First-principles data

- bismuth copper oxide (BiCuO2) (C2/m): HSE06 unit-cell edge length a 3.700 Å, lattice constant c 17.41 Å, mass density 7.353 g/cc, mean distance to the closest neighbouring atom 1.964 Å, average distance from Bi to its 6 nearest neighbors 2.393 Å
- Cd3Zn2Se2Te3 (Imm2), (100) surface plane, 6.5-Å-thick slab: PBEsol+D3(BJ) ionization potential (IP) 5.2 eV
- intermetallic Ru2Zn11In (P1), two dopants in close proximity: OFR2 near-Fermi-level density of states (DOS, window half-width ≈ 0.4 eV) 0.377 states/eV per atom
- Cd5S3Te2 (Imm2): HSE06 calculated band gap 1.1 eV; vs experimental value: CdS0.6Te0.4 (alloy): optical gap = 1.54 eV (film, direct allowed transition, Tauc plot)
- InGa4As2Sb3 (I-4m2), (100) surface, 8.5 Å film: TM (remark: doubtful: it includes the strain energy of another functional's geometry) surface energy per unit area 0.5 J/m2
- barium indium oxide (C2/m), Ga at the In position (GaIn), 1 in every 8 substituted: HSE06 calculated largest gap near EF 3.288 eV, calculated HOMO-LUMO energy gap ΔEHL 3.288 eV; vs experimental value: Ba2In2O5 (Ima2): optical gap = 2.94 eV (at an unstated temperature, by diffuse reflectance spectroscopy, on a polycrystal)
- indium titanium oxide (In2Ti2O7) (C2/m), P at the O position (PO) (2-fold site), 1 in every 21 substituted: HSE06 (remark: doubtful: it includes the strain energy of another functional's geometry) substitutional energy 6.9 eV
- intermetallic Rh7Co (Fm-3m), Fe at the Co position (FeCo), 1 in every 4 substituted: r2SCAN (remark: not the ground state) near-Fermi-level density of states (DOS, window half-width ≈ 0.4 eV) 1.103 states/eV per atom, DOS spin polarization near EF -3.62 %, total spin magnetic moment of the cell 17.23 μ_B, largest local magnetic moment (spin contribution) 3.523 μ_B